In2Al2PNSb2 (P3m1), 1 + 1 superlattice; SevenNet-0 (machine-learned potential); elastic stiffness c44 10.78 GPa
monoclinic GeSi3Ta2TiZr (Pm), m/n superlattice, m = 1, n = 1; PET-MAD-S 1.6 (machine-learned potential); Debye temperature from elastic constants 396.6 K
tetragonal CuPt (P4/nmm), m/n superlattice, m = 2, n = 2; DFT (PBE); D_calc 15.52 g/cm3; average nearest-neighbor distance ⟨d_NN⟩ 2.589 Å; a-axis length 2.767 Å; c lattice constant 7.227 Å; Pt–neighbour distance averaged over the 12 closest atoms 2.751 Å; Cu–neighbour distance averaged over the 12 closest atoms 2.648 Å; vs experimental value: CuPt (hongshiite, R-3m): density = 15.63 g/cm³
hexagonal AuGeY (P6_3mc); r2SCAN meta-GGA; volume per atom 20.9 Å3/atom; vs experimental value: volume = 20.52 Å³/atom (diffraction)
rhombohedral AgNbO3 (R-3c); r2SCAN meta-GGA; electron effective mass 0.45 m_e
orthorhombic Fe2Ru (Fmmm); DFT (PBE); a-axis length 2.870 Å; b 4.275 Å; c lattice constant 12.43 Å; D_calc 9.265 g/cm3; average nearest-neighbor distance ⟨d_NN⟩ 2.478 Å; Ru–neighbour distance averaged over the 14 closest atoms 2.739 Å
CGe, two-dimensional crystal; DFT-LDA; heat of formation 1.00 eV per atom
hexagonal Cl2Li2N2NbTa (P-6m2), m/n superlattice, m = 1, n = 1; PET-MAD-S 1.6 (machine-learned potential); bulk modulus K 80 GPa
BiS3Sb, two-dimensional crystal; r²SCAN+D3(BJ) (remark: doubtful: it includes the strain energy of another functional's geometry); heat of formation -0.34 eV per atom
rock-salt ClNa (Fm-3m); DFT (PBE); calculated electronic band gap 5.31 eV; vs experimental value: band gap = 8.6 eV (298 K)
orthorhombic GeHf2O8Si (Cmmm); DFT (PBEsol); volume per atom 10.5 Å3/atom
Bi2Se3, two-dimensional crystal; HSE06 hybrid DFT; IP 6.37 eV
trigonal CCrNZr (P3m1); MACE-MPA-0 (machine-learned potential); heat of formation -0.41 eV per atom
half-Heusler BiGdPt; HSEsol; magnetic moment per atom 2.34 μB per atom; vs experimental value: saturation moment per atom = 2.167 μB (single crystal, in a saturating field, 1.4 K, high-field magnetisation)
Bi2Te3, two-dimensional crystal; HSE06@PBE; calculated electronic band gap 1.51 eV
S2SiTa2, two-dimensional crystal, bilayer, 180° twist, S on top of S; DFT-LDA; average DOS within approximately ±0.2 eV of the Fermi level 0.366 states/eV per atom